We ran DFT-PBEsol on AgNbF6 in #132 and found that its volume is 14.7 Å³ per atom. We ran r2SCAN, against HSE06's band edges on an interstitial hydrogen atom in rocksaline MgMoN2 and found that its defect's donor level, below the conduction-band bottom is 0.18 eV, its defect's deepest level, from the nearer band edge is 0.18 eV and its formation energy of interstitial H⁺ at the valence-band top is 2.60 eV. We ran hybrid DFT (HSE06) on Ag3Cu3P2S8 in P1 and found that its calculated band gap is 2.39 eV. As measured, Ag1.5Cu1.5PS4 (alloy, Pmn21) has a band gap of 2.37 eV (diffuse reflectance). We ran DFT (r2SCAN) on SrTe2O7 in P212121 and found that its volume is 14.9 Å³ per atom. We ran DFT (r2SCAN) on the (01-12) surface plane of CoCrO3 in #161 and found that its surface energy is 1.63 J/m². We ran r2SCAN+rVV10 on SrLu2Hf4S12 in #162 and found that its shear modulus is 25 GPa and its Young's modulus is 62 GPa. We ran DFT (r2SCAN) on Pd5AuSn2 in P4/mmm and found that its volume is 16.4 Å³ per atom. When the (11-21) surface plane of B2AsP in #156 is calculated with r2SCAN+rVV10, the surface energy is 2.03 J/m². When the (131) surface plane of TiNiB2 in #63 (no spin) is calculated with DFT (r2SCAN), the surface energy is 2.67 J/m². We ran r2SCAN+rVV10, with faces that a learned potential relaxed and DFT didn't on Na3CoPt2Sn3 in #189 (face: (0 0 1)) and found that its formation energy of a 5 nm particle, from slabs that a learned potential relaxed and DFT didn't is -0.079 eV per atom. We ran DFT (r2SCAN) on Sn3SiO4(PO4)2 in #19 and found that its depth of the self-trapped electron's level is 3.53 eV, its electron self-trapping energy is 1.35 eV and its depth of the level of an electron self-trapped on Sn is 3.53 eV. We ran r2SCAN+rVV10 on Sn(SO4)(SeO4) in #147 and found that its bulk modulus is 38 GPa. When Mg3In36CrN40 in #6 is calculated with DFT (r2SCAN), the density is 6.51 g/cm³, the energy above competing phases is 34 meV/atom and the cohesive energy is 3.73 eV/atom. We ran DFT (r2SCAN) on NaPtAsS2 in #29 and found that its distance from the electrons' edge to the other spin's is 0.00 eV, its electrons' distance to the next band at their edge is 0.50 eV, its holes' least distance to the next band, among the states near their edge is 0.00 eV, its hole mass in the lightest direction is 1.63 mₑ, its hole mass in the heaviest direction is 16.25 mₑ and its distance from the holes' edge to the other spin's is 0.00 eV. When the (111) surface plane of nickel monoboride (NiB) in #63 (slab: large) is calculated with DFT (r2SCAN), the adsorption energy of N by r2SCAN is -0.72 eV, the adsorption energy of O by r2SCAN is -0.53 eV and the adsorption energy of N less that of O by r2SCAN is -0.19 eV. We ran r2SCAN, against HSE06's band edges on a sodium monovacancy in NaAlHfO4 in #62 and found that its defect's acceptor level, above the valence-band top is 1.45 eV and its defect's deepest level, from the nearer band edge is 1.45 eV. We ran hybrid DFT (HSE06) on AlO(OH) in P63mc and found that its calculated least direct gap is 8.05 eV. We ran DFT (r2SCAN) on HfZrCN in #123 and found that its energy of formation is -1.55 eV per atom. We ran DFT (r2SCAN) on Ta3NbO4(AsO4)4 in #75 and found that its density is 5.99 g/cm³, its energy above competing phases is 11 meV/atom and its cohesive energy is 5.71 eV/atom. When β-diniobium carbide is calculated with DFT (r2SCAN), the shear modulus is 125 GPa and the Young's modulus is 322 GPa. When Nd4TeSe5 in #82 is calculated with DFT (r2SCAN), the volume is 27.7 Å³ per atom. We ran DFT (r2SCAN) on Ni2CuAl3 in #164 and found that its density is 6.00 g/cm³, its energy above competing phases is 10 meV/atom, its cohesive energy is 4.54 eV/atom and its states at Fermi level is 0.25 per eV per atom. When Na2Ba4C12H7 in #164 is calculated with DFT (r2SCAN), the bulk modulus is 81 GPa. We ran DFT (r2SCAN) on Pt19Ag6Au5B4 in #6 and found that its shear modulus is 51 GPa and its Young's modulus is 141 GPa.